With DFT (r2SCAN), we obtain for monoclinic Sr2FeN2 (#12) a maximum atomic magnetic moment μ_max of 2.59 μB, a μ_0M of 0.00 T and an energy of the lowest non-ferromagnetic order relative to the ferromagnetic state of -343 meV per magnetic atom.
With DFT (r2SCAN), we obtain for rhombohedral Li3PtH6 (#167) a net magnetic moment μ of 0.00 Bohr magnetons per atom.
With DFT (PBE), we obtain for rutile-type CaBr2 (#136) (without spin polarization) a volume of 34.6 Å3/atom. In experiments on CaBr2 (Pnnm), the volume is 32.74 Å³/atom (diffraction).
With r2SCAN+rVV10, we obtain for tetragonal ScCr4N5 (#87) a volume of 9.3 Å3/atom.
With PBE+U, we obtain for rhombohedral CoMnF6 (#148) a calculated density of 3.65 g/cm3.
Calculations on orthorhombic RbCoO2 (#33) with hybrid DFT (HSE06) yield a theoretical E_gap of 3.16 eV.
Calculations on rhombohedral NaSn3SbTe5 (#160) with r2SCAN+rVV10 yield an E_form of -0.38 eV/atom.
Calculations on Hf4SnB4S (P-6m2) with DFT (r2SCAN) yield a volume of 13.6 Å3/atom.
With r2SCAN+U, we obtain for rhombohedral FeVWO7 (#146) a theoretical min. direct gap of 2.88 eV.
With DFT (r2SCAN), we obtain for trigonal LaSbBr6 (#143) an E_form of -1.46 eV/atom.
Calculations on cubic Ba2PbSnO6 (#225) with hybrid DFT (HSE06) yield a theoretical E_gap of 0.88 eV.
With r2SCAN+U, we obtain for monoclinic MnFe3F12 (#15) a net magnetic moment μ of 0.00 Bohr magnetons per atom.
With r2SCAN+rVV10, we obtain for monoclinic Ba2Pd4GaSn (#10) an E_form of -0.70 eV/atom.
Calculations on cubic LiScPb (#216) (start: HSE06) with G0W0@HSE06 yield a min. E_g^dir (G0W0, HSE06 start) of 1.52 eV and a G0W0 offset of the lowest direct gap above the band gap (HSE06 starting point) of 0.37 eV.
Calculations on trigonal SrMg2As2 (#164) with DFT (r2SCAN) yield an E_form of -1.16 eV/atom.
With DFT (PBE), we obtain for tetragonal TiNi2Al4Si3 (#139) a net magnetic moment μ of 0.00 Bohr magnetons per atom.